| formula | symmetry | case | method | remark | result | expt. |
|---|---|---|---|---|---|---|
| Sn$_{3}$ZrS$_{7}$Se | P3m1, no. 156 | - | r2SCAN+rVV10 | - | unit-cell edge length a 3.685 Å; unit cell dimension c 23.87 Å; density ρ 4.441 g/cm³; mean NN distance 2.584 Å | - |
| Ni3Sn-type InNi$_{3}$ | - | +4.5% biaxial strain in the (11-20) plane | HISS | doubtful: the cell isn't fully relaxed | magnetization M 0.5 Bohr magnetons per atom | - |
| CaSrS$_{4}$ | P2/c, no. 13 | - | HSEsol | - | calculated E$_{gap}$ 2.6 eV | - |
| Fr5HF4 | I4/m | - | GGA-PBEsol | - | low-frequency dielectric constant 12 | - |
| V5Mo | P-3m1 | +1.2% biaxial strain in the (0001) plane | r²SCAN | - | density of states N(E) averaged over approximately E$_{F}$ ± 0.2 eV 1.355 states/eV per atom; mean in-plane stress (negative in compression) 1.139 GPa | - |
| ZnBe$_{2}$MgS$_{4}$ | P$\bar{4}$2m, no. 111 | -1% biaxial strain in the (001) plane | HSE06 | without LO-TO splitting | top zone-centre optical mode 576 cm^-1 | - |
| dicobalt boride | I4/mcm, no. 140 | +1.6% biaxial strain in the (001) plane | AM05+SOC | - | calculated E$_{gap}$ 0.0 eV | unstrained Co2B (I4/mcm): band gap = 0 eV (a metal, no gap) |
| Hf$_{3}$Se$_{4}$Te$_{2}$ | C2/m, no. 12 | -4.5% biaxial strain in the (100) plane, other dimensions held | r2SCAN+rVV10 | - | density of states N(E) averaged over approximately E$_{F}$ ± 0.2 eV 0.143 states/eV per atom | - |
| Al4PAsSb2 | P-4m2 | - | GGA-PBEsol | doubtful | average ε$_{∞}$ 10.74; direction-averaged n(0) 3.277 | - |
| HgPbS$_{2}$ | Amm2, no. 38 | - | r2SCAN+rVV10+SOC | - | ΔE$_{f}$ -0.3 eV atom⁻¹ | - |
| Ag$_{2}$Au$_{3}$Cd$_{3}$ | C2/m, no. 12 | - | HSE12s | - | mean atomic volume 19 Å³ per atom | - |
| AlIn$_{4}$P$_{4}$As | Imm2, no. 44 | -1.5% biaxial strain in the (010) plane | r²SCAN | - | strain energy 4.942 meV atom⁻¹; mean in-plane stress (negative in compression) -2.119 GPa | - |
| Na$_{3}$TeO$_{3}$F$_{3}$ | R3, no. 146 | - | HSE06 | - | calculated E$_{gap}$ 4.6 eV | - |
| GaV$_{4}$ZnC$_{2}$ | P$\bar{6}$m2, no. 187 | - | PET-OMAD-S (machine-learned potential) | - | mean atomic volume 12 Å³ per atom | - |
| Ag$_{6}$Mg$_{2}$B | Fm$\bar{3}$m, no. 225 | - | r²SCAN | - | total EPC strength λ 0.507; electron mean free path λ (300 K) 8.250 nm | - |
| SnKH | Ama2, no. 40 | - | LDA | - | transverse elastic wave velocity in the polycrystal 1.724 km s⁻¹; Debye temperature from elastic constants 195.3 K | - |
| strontium bromide iodide | Pnma, no. 62 | - | GGA-PBEsol | - | low-frequency dielectric constant 11 | - |
| AlCr$_{2}$B | P6$_{3}$/mmc, no. 194 | - | HSE06 | - | ΔE$_{f}$ 0.3 eV atom⁻¹ | - |
| Rh$_{2}$Zn$_{7}$ | P$\bar{3}$1m, no. 162 | - | GGA-PBEsol | - | density of states N(E) averaged over approximately E$_{F}$ ± 0.2 eV 0.593 states/eV per atom | - |
| Y3PdZn2 | P4/mmm | - | MACE-MPA-0 (machine-learned potential) | without LO-TO splitting | top zone-centre optical mode 132 cm^-1 | - |
| GaInLi$_{2}$Se$_{4}$ | I$\bar{4}$, no. 82 | at 6 GPa | optB88-vdW | - | calculated smallest valence-to-conduction band gap at the same k-point 1.997 eV | - |
| PtHfS$_{4}$ | P$\bar{3}$m1, no. 164 | +1% biaxial strain in the (0001) plane | HSE06+D3 | - | lowest optical-branch frequency at the BZ center (negative for an imaginary mode) 22.51 cm^-1 | - |
| double perovskite barium magnesium tungstate | - | - | GGA-PBEsol | - | mean atomic volume 13 Å³ per atom | volume = 13.32 Å³/atom (diffraction) |
| Ga$_{3}$InSc$_{2}$N$_{6}$ | P$\bar{3}$m1, no. 164 | - | r²SCAN | - | lowest optical-branch frequency at the BZ center (negative for an imaginary mode) 80.61 cm^-1; isotropic average of the lattice thermal conductivity tensor at 300 K 6.699 W m-1 K-1; basal-plane (⊥ c) lattice thermal conductivity at T = 300 K 7.274 W m-1 K-1; c-axis κ$_{lat}$ at 300 K 5.550 W m-1 K-1; average κ$_{L}$ at 300 K (isotopically pure) 6.724 W m-1 K-1 | - |